crystal, space group, theory, result, experiment
chalcopyrite AgGaS2, -, r2SCAN+rVV10, "κ_lat along the a axis at 300 K from the phonon Boltzmann equation in r2SCAN 0.99 W m⁻¹ K⁻¹; lattice thermal cond. κ_latt ∥ b (T = 300 K, r2SCAN, Boltzmann eq.) 0.99 W m⁻¹ K⁻¹; c-axis κ_lat at 300 K from first-principles Boltzmann transport (r²SCAN) 0.85 W m⁻¹ K⁻¹; phonon mean-free-path at a normalised accumulated thermal conductivity of 0.5 at 300 K (Peierls–Boltzmann equation, r²SCAN) 6.1 nm; κL (avg., isotopically pure, 300 K, r2SCAN-BTE) 0.95 W m⁻¹ K⁻¹; 4ph scattering rate Γ_4ph normalised by the total rate for heat-carrying modes at 300 K (BTE with r2SCAN force constants) 34.9 %", "thermal conductivity 1.5 W/(m K) (in the basal plane, 300 K), thermal conductivity 1.4 W/(m K) (along c, 300 K)"
trigonal SrMnSeO6, P312, "HSE06, on the structure from r2SCAN+U", high-frequency dielectric constant 3.95, -
K2SrMgSb2, Pmc21, "AMSET without the carriers' screening of phonons (r2SCAN's bands fitted to HSE06's, with spin-orbit coupling)", n-type carrier mobility at 600 K computed with AMSET 55 cm² V⁻¹ s⁻¹; n-type PF_max at 600 K calculated with AMSET 2.9 μW/(cm K²); Seebeck coefficient calculated with AMSET at 600 K and an electron concentration of 10¹⁹ cm⁻³ -192 uV/K; peak n-type ZT at 600 K with an assumed lattice thermal conductivity 0.15; electron drift mobility along the second-best axis at T = 600 K from AMSET 49 cm² V⁻¹ s⁻¹; Fröhlich scattering rate for electrons in the pristine material at 600 K 136.4 per ps, -
Hf2Al, I4/mcm, "r2SCAN, from the Fermi surface", mean plasma frequency 3.64 eV, -